Computed values

At the r2SCAN level, monoclinic cesium zinc aluminum telluride (CsZn2AlTe4) (#3) shows a density of 4.22 g/cm³ and a cohesive energy of 2.75 eV/atom.

At the r2SCAN level, trigonal lithium cadmium indium fluoride (LiCdInF6) (#163) shows a net moment of 0.00 μB/atom.

According to HSE06, tetragonal sodium silver bromide (Na4AgBr5) (#139) has a calculated least direct gap of 4.65 eV.

According to r2SCAN with spin-orbit coupling, orthorhombic cesium nickel arsenide (Cs2NiAs2) (#63) has a spin splitting at the valence edge in r2SCAN of 0.000 meV, a Rashba coefficient of the valence edge in r2SCAN of 0.00 eV Å, a spin splitting at the conduction edge in r2SCAN of 0.000 meV, a Rashba coefficient of the conduction edge in r2SCAN of 0.00 eV Å and a valley splitting of the valence edge in r2SCAN of 0.000 meV.

At the r2SCAN level, rhombohedral MgGa2O7B2 (#155) shows a calculated least direct gap of 4.49 eV.

At the r2SCAN+rVV10 level, Ti3SeBr7 (P3m1) shows a density of 4.56 g/cm³, an energy above competing phases of -22 meV/atom and a cohesive energy of 3.98 eV/atom.

At the r2SCAN+U level, orthorhombic molybdenum fluoride (MoF4) (#65) shows a density of 4.99 g/cm³.

According to r2SCAN, cubic Si3C5 (#215) has a calculated band gap of 1.69 eV.

According to r2SCANh, PbGeTeO6 (P312) has a calculated least direct gap of 3.91 eV, a calculated band gap with spin-orbit coupling of 3.43 eV, a density of 6.82 g/cm³ and an energy above competing phases of -33 meV/atom.

At the r2SCAN+rVV10 level, rhombohedral thallium gold sulfide (TlAu3S2) (#166) shows a net moment of 0.00 μB/atom.

According to r2SCAN, orthorhombic Zn3K2SiAs4 (#21) has an electronic permittivity by r2SCAN of 8.29.

According to r2SCAN, rhombohedral titanium cobalt silicide (Ti2Co3Si2) (#160) has a density of 6.22 g/cm³, an energy above competing phases of 48 meV/atom, a cohesive energy of 5.37 eV/atom and a states at Fermi level of 0.50 per eV per atom.

At the PBE level, monoclinic lanthanum iron rhodium oxide (La2FeRhO6) (#14) shows a largest atomic moment of 3.52 μB, a magnetisation of 0.00 T and a lead of parallel spins over the best other order of -60 meV per magnetic atom.

At the r2SCAN+rVV10 level, Li3Mn2Cr3S8 (P-3m1) shows an energy of formation of -1.23 eV/atom.

In the lab, SrS (Fm-3m) shows a band gap of 4.1 eV. According to HSE06 with spin-orbit coupling, B1 SrS has a calculated band gap of 3.40 eV.

According to r2SCAN, TaTc (Pm-3m) has a shear modulus of 142 GPa and a Young's modulus of 364 GPa.